Q: What does PET-OMAD-S (machine-learned potential) give for monoclinic ordered Zr0.875Ti0.125Si (space group Cm)?
A: The mean atomic volume is 17.0 Å^3/atom.

Task: estimate the SOGGA11 result for monoclinic ordered SrZr0.5Ti0.5O3 (space group C2/m).
Answer: mean atomic volume 13.3 Å^3/atom

Task: estimate the HSE result for Ba3SrTa2O9 (space group P63/m) (at 3 GPa).
Answer: mean atomic volume 16.1 Å^3/atom
As measured, Ba3SrTa2O9 (P63/m) at ambient pressure has a volume of 16.35 Å³/atom (diffraction).

Q: What does r²SCAN give for hexagonal sodium silver gold telluride Na2AgAuTe2 (space group P-6m2)?
A: The mean atomic volume is 26.6 Å^3/atom.

Task: estimate the MACE-MPA-0 (machine-learned potential) result for CaNiPH (space group P63mc).
Answer: mean atomic volume 15.0 Å^3/atom

Task: estimate the r²SCAN result for hexagonal cobalt silicide Co3Si (space group P6_3/mmc) (uniaxial strain ∥ [1-100]: +3%).
Answer: mean atomic volume 10.3 Å^3/atom

Q: What does GGA-PBEsol give for monoclinic Mn-Au-Cd compound MnAu3Cd (space group P2_1/m)?
A: The mean atomic volume is 16.9 Å^3/atom.

Task: estimate the GGA-PBEsol result for monoclinic Ag-Cu-Al compound AgCuAl4 (space group C2/m).
Answer: mean atomic volume 15.3 Å^3/atom

Q: What does PBE+U give for NaLi4CrO4 (space group Pmmn)?
A: The mean atomic volume is 11.3 Å^3/atom.

Q: What does MACE-MPA-0 (machine-learned potential) give for rhombohedral lithium lanthanum iron oxide LiLa2FeO6 (space group R-3) (-2% (11-20) biaxial strain) (remark: not the ground state)?
A: The mean atomic volume is 11.6 Å^3/atom.

Task: estimate the GGA-PBEsol result for rhombohedral Sn3GeSi10 (space group R3m).
Answer: mean atomic volume 23.0 Å^3/atom

Task: estimate the HSE result for tetragonal ordered Mg0.5Zn0.5S (space group P-4m2) (-0.75% (001) biaxial strain).
Answer: mean atomic volume 21.1 Å^3/atom

Task: estimate the PET-OMat-S (machine-learned potential) result for triclinic Tl2LaAcTe3Se (space group P1).
Answer: mean atomic volume 38.5 Å^3/atom

Q: What does GGA-PBEsol give for Ba4Mg3Zn (space group P4/mmm) (+2.4% biaxial strain in the (001) plane)?
A: The mean atomic volume is 37.8 Å^3/atom.

Task: estimate the GGA-PBEsol result for NaLa2TlSe3S (space group C2/m) (C2/m order with 42% unlike pairs).
Answer: mean atomic volume 29.0 Å^3/atom

Task: estimate the GGA-PBEsol result for AlB2-type TiB2 (space group P6/mmm) (uniaxial strain ∥ [11-20]: +3.6%).
Answer: mean atomic volume 8.6 Å^3/atom
In experiments on unstrained TiB2 (P6/mmm), the volume is 8.55 Å³/atom (diffraction).